DFT results

## GaIn<sub>4</sub>AsSb<sub>4</sub> (R3m), ε_[0001] = +0.5%, uniaxial
DFT-r2SCAN results
average volume per atom: 33 Å3/atom

## CsAgAu<sub>2</sub>Se<sub>2</sub> (C2/m), biaxially strained by +0.8% in the (001) plane
DFT-r2SCAN results
average volume per atom: 32 Å3/atom

## C<sub>8</sub>H<sub>10</sub> (Pbca), biaxially strained by -4.5% in the (100) plane
DFT (LDA) results
E<sub>strain</sub>: 1.686 meV/atom
average in-plane stress (tensile positive): -0.767 GPa

## Hf<sub>2</sub>Zr<sub>2</sub>N<sub>3</sub> (R3m), ε_[0001] = -1.6%, uniaxial
PET-MAD-S 1.6 (machine-learned potential) results
E<sub>strain</sub>: 3.308 meV/atom
σ<sub>uniaxial</sub> (tensile > 0): -4.814 GPa

## CuCNS (P6<sub>3</sub>mc), ε_[11-20] = -3%, uniaxial
mBEEF results
computed band gap: 2.5 eV
experiment: unstrained CuCNS (P63mc): band gap = 3.6 eV

## RbPrSe<sub>2</sub> (R-3m), at 1.5 GPa
DFT-PBEsol results
magnetization M: 0.5 Bohr magnetons per atom

## NpIr<sub>2</sub>Si<sub>2</sub> (P4/nmm)
PET-OMat-S (machine-learned potential) results
remark: not the ground state
average volume per atom: 17 Å3/atom

## BaSrTiRuO<sub>6</sub> (F-43m), ε_[111] = +3%, uniaxial
DFT-PBEsol results
mean density of states in a window of roughly ±0.2 eV centred on E<sub>F</sub>: 0.279 states/eV per atom
near-E<sub>F</sub> spin polarization: -53.78 %
maximum site-projected spin moment: 1.139 μB
E<sub>strain</sub>: 8.184 meV/atom
σ<sub>uniaxial</sub> (tensile > 0): 7.167 GPa

## delafossite AgInO2 (R-3m), -3% biaxial strain in the (11-20) plane
M06-SX results
computed band gap: 2.1 eV
experiment: unstrained AgInO2 (3-layer polytype, R-3m): band gap = 2.1 eV (powder, diffuse reflectance)

## strontium zinc tungstate (I4/m)
rSCAN results
remark: doubtful: it includes the strain energy of another functional's geometry
formation energy: -2.7 eV atom⁻¹

## Zr3V2C3N2 (I4/mmm)
DFT-r2SCAN results
formation energy: -1.1 eV atom⁻¹

## HfMn<sub>2</sub>Ga<sub>4</sub> (Immm)
DFT-HSE06 results
magnetization M: 1.1 Bohr magnetons per atom

## MoPt3 (Pm-3m), +1.5% biaxial strain in the (001) plane, other dimensions held
MEAM (force field) results
E<sub>strain</sub>: 10.93 meV/atom
average in-plane stress (tensile positive): 7.488 GPa

## alpha-Sn (Fd-3m), +4.5% shear strain between [001] and [110]
DFT-HSE06 results
mean density of states in a window of roughly ±0.2 eV centred on E<sub>F</sub>: 0.019 states/eV per atom

## FeTi<sub>2</sub>S<sub>4</sub> (Fd-3m), at 6 GPa
DFT-r2SCAN results
magnetization M: 0.0 Bohr magnetons per atom

## Hf<sub>2</sub>ZrPd<sub>4</sub>Ge<sub>2</sub>Si<sub>2</sub> (Immm), keeping the Hf<sub>2</sub>ZrNi<sub>4</sub>Ge<sub>2</sub>Si<sub>2</sub> lattice
DFT-r2SCAN results
bulk modulus K: 302 GPa